Computed values

r²SCAN+rVV10 run on MoTcBr7 (space group C2/m) finished: V/N = 28.5 A^3/atom
r2SCAN run on Mg2Zr5O12 (space group P-1) finished: V/N = 11.7 A^3/atom
r2SCAN run on Mn6O6TeF6 (space group R-3) finished: V/N = 11.8 A^3/atom
HSE06 run on Mg5Fe2O8 (space group P-3m1) finished: V/N = 10.5 A^3/atom
r2SCAN run on Re3FeRu2B6 (space group P-6m2) finished: V/N = 10.2 A^3/atom
r2SCAN run on WMo2N (space group C2221) finished: V/N = 13.2 A^3/atom
r2SCAN run on RbTiCdAs2 (space group Pbcm) finished: V/N = 24.9 A^3/atom
optB86b-vdW run on Ag3RuS8 (space group P2/m) finished: V/N = 18.9 A^3/atom
r²SCAN+rVV10 run on Na2HgSn (space group P6_3/mmc) finished: V/N = 26.5 A^3/atom
r2SCAN run on Sr2YFe3O8 (space group P4/mmm) finished: V/N = 12.3 A^3/atom; vs lab value: volume = 12.52 Å³/atom (diffraction)
r2SCAN run on Ba2CuInS4 (space group P2_1/m) finished: V/N = 26.1 A^3/atom
r2SCAN run on Ba2CuTe3 (space group Cmcm), no spin finished: V/N = 38.8 A^3/atom
r²SCAN+rVV10 run on HfSe2 (space group R-3m), no spin finished: V/N = 25.9 A^3/atom
r2SCAN run on Na2MgPb (space group Cmcm) finished: V/N = 30.1 A^3/atom; vs lab value: Na2MgPb (P63/mmc): volume = 28.75 Å³/atom (293 K, diffraction)
r2SCAN run on CaMo4Au2 (space group R3m) finished: V/N = 18.7 A^3/atom
r2SCAN run on Cs2Co2O5 (space group Cmcm) finished: V/N = 22.1 A^3/atom
r2SCAN run on CoNi4GeTe2 (space group R3m) finished: V/N = 15.7 A^3/atom
r2SCAN run on BaAu2NbS4 (space group P-1) finished: V/N = 24.8 A^3/atom
r²SCAN+rVV10 run on Pa2GeTe (space group R-3m) finished: V/N = 26.5 A^3/atom
r²SCAN+rVV10 run on NiS2 (space group P2_1/c) finished: V/N = 16.5 A^3/atom; vs lab value: NiS2 (Pa-3): volume = 15.33 Å³/atom (diffraction)
r2SCAN run on Sn2GeSi (space group R3m) finished: V/N = 27.9 A^3/atom
r2SCAN run on BPO4 (space group C222_1) finished: V/N = 10.2 A^3/atom; vs lab value: BPO4 (P3121): volume = 9.48 Å³/atom (diffraction)
r2SCAN run on TiMoSi2 (space group Pnma), no spin finished: V/N = 14.3 A^3/atom
r²SCAN+rVV10 run on Hf2Si3Bi2 (space group P1) finished: V/N = 22.1 A^3/atom